{"compound": "Ba₃Au₂Zn₂As₄", "space_group": "No. 164", "system": "point defect Mg_Au, 1 out of 6", "method": "hybrid DFT (HSE06)", "remark": "doubtful", "total spin moment ms of the cell [μB]": 0.001, "highest spin moment of any atom [μB]": 0.001}
{"compound": "Sc₄PtPd₂Zn", "space_group": "No. 166", "system": "point defect Hf_Sc (14-fold site), 1 out of 16", "method": "hybrid DFT (HSE06)", "near-Fermi-level density of states (DOS, window half-width ≈ 0.4 eV) [states/eV per atom]": 0.519}
{"compound": "SrRuRhP₂", "space_group": "No. 119", "system": "(100) facet, d_slab = 5.9 Å", "method": "hybrid DFT (HSE06)", "calculated energy gap [eV]": 0.00}
{"compound": "Ti₃InS₆", "space_group": "No. 148", "system": "(112̄0) facet, d_slab = 5.8 Å", "method": "hybrid DFT (HSE06)", "remark": "doubtful", "calculated Eg (direct) [eV]": 0.430}
{"compound": "NaBaGaF6", "space_group": "P312", "system": "Pb substituting for Na, 1 in 6", "method": "hybrid DFT (HSE06)", "calculated width of the largest electronic gap close to EF [eV]": 4.884, "calculated energy gap between occupied and unoccupied states [eV]": 1.662, "total spin moment ms of the cell [μB]": 1, "highest spin moment of any atom [μB]": 0.206}
{"compound": "ScNiAl4", "space_group": "P21/m", "system": "Ga substituting for Al (4-fold site), 1 in 16", "method": "hybrid DFT (HSE06)", "energy of substitution [eV]": 0.10}
{"compound": "Rb3ErP2O8", "space_group": "P-3m1", "system": "Cs substituting for Rb (12-fold site), 16.7% Cs", "method": "PBEsol+SOC", "remark": "doubtful", "total spin moment ms of the cell [μB]": 5.754, "highest spin moment of any atom [μB]": 2.742, "largest absolute orbital contribution to an atom's magnetic moment [μB]": 4.463}
{"compound": "NaCdAs", "space_group": "Pnma", "system": "(010) surface, 8.9 Å film", "method": "HISS", "remark": "doubtful: it includes the strain energy of another functional's geometry", "γ_surf [J/m²]": 0.53}
{"compound": "K2LiInAs2", "space_group": "Cmce", "system": "(110) surface, 4.9 Å film", "method": "DFT (PBEsol)", "electron affinity [eV]": 2.71}
{"compound": "hafnium(IV) selenide (HfSe₂)", "space_group": "No. 166", "system": "2D sheet, N = 2 layers", "method": "HSE06+D3", "cleavage energy [J/m²]": 0.23}
{"compound": "Pb₃SnSe₄", "space_group": "No. 12", "system": "(010) facet, d_slab = 10.7 Å", "method": "DFT-LDA", "calculated energy gap [eV]": 0.00}
{"compound": "copper aluminium diselenide (CuAlSe₂)", "space_group": "No. 84", "measured": "CuAlSe2 (I-42d): volume = 21.54 Å³/atom (diffraction)", "method": "hybrid DFT (HSE06)", "atomic volume [A^3/atom]": 28.8}
{"compound": "Co2Pt3Cu", "space_group": "P4/mmm", "system": "(101) surface, 10.4 Å film", "method": "hybrid DFT (HSE06)", "calculated energy gap [eV]": 0.00}
{"compound": "AlB2-type scandium diboride", "space_group": "No. 191", "system": "(101̄1) facet, d_slab = 4.3 Å", "measured": "ScB2 (P6/mmm): work function = 2.9 eV (298 K)", "method": "DFT (PBEsol)", "electron work function [eV]": 3.66}
{"compound": "VMn₂Ga", "space_group": "No. 225", "system": "(110) facet, d_slab = 8.1 Å", "method": "DFT (r2SCAN)", "remark": "doubtful", "magnetic moment [μB/atom]": 1.20}
{"compound": "Rb2Sb2Al2O7", "space_group": "P-3m1", "system": "(10-11) surface, 12.7 Å film", "method": "PBEsol+D3(BJ)", "calculated Eg (direct) [eV]": 2.061}
{"compound": "Mo3Al2C", "space_group": "P4132", "system": "Zr substituting for Mo, 1 in 12", "method": "DFT-LDA", "remark": "doubtful: it includes the strain energy of another functional's geometry", "energy of substitution [eV]": -0.94}
{"compound": "Sc2InAlN4", "space_group": "P4/mmm", "system": "(110) surface, 4.4 Å film", "method": "DFT (PBEsol)", "electron affinity [eV]": 3.39}
{"compound": "Nb3TiC2Ge2", "space_group": "P3m1", "system": "(11-20) surface, 7.9 Å film", "method": "DFT (PBEsol)", "near-Fermi-level density of states (DOS, window half-width ≈ 0.2 eV) [states/eV per atom]": 0.578}
{"compound": "SrRh₂Sn₂", "space_group": "No. 139", "system": "(100) facet, d_slab = 8.8 Å", "method": "PET-OMAD-S (machine-learned potential)", "γ_surf [J/m²]": 1.10}
{"compound": "MgCdSe₂", "space_group": "No. 8", "system": "point defect Ga_Cd (site 2 of 2), 1 out of 8", "method": "DFT (r2SCAN)", "calculated width of the largest electronic gap close to EF [eV]": 1.825, "calculated energy gap between occupied and unoccupied states [eV]": 0.000}
{"compound": "Ba₂Pt₆GaAs", "space_group": "No. 166", "method": "DFT (PBEsol)", "remark": "without LO-TO splitting", "ω_max(Γ) [1/cm]": 288}
{"compound": "Sr2InSn", "space_group": "Fm-3m", "method": "DFT (r2SCAN)", "atomic volume [A^3/atom]": 33.2}
{"compound": "USeO₅", "space_group": "No. 11", "method": "r2SCAN+D3(BJ)-ATM", "remark": "doubtful", "CBM effective mass [mₑ]": 8.14}